With PBEsol+SOC, we obtain for ordered Ge₀.₉Sn₀.₁ in I4̄ (+0.8% isotropic strain within the (001) plane) a calculated band gap of 0.00 eV. Measurements on Ge0.9Sn0.1 (alloy, Fd-3m) find a smallest direct gap of 0.53 eV (film, 59 nm, 82 K, photovoltage spectroscopy).

With HSE06, we obtain for Ru₂PtAl₃ in P4/mmm a calculated band gap of 0.00 eV.

With PET-MAD-S 1.6 (machine-learned potential), we obtain for Mg₃Y₃CuSi₂ in P6̄2m (remark: without LO-TO splitting) a top optical phonon of 301 cm-1.

Calculations on V5W2 in R-3m with WC yield a density of states within about 0.2 eV of the Fermi level of 1.272 states/eV per atom.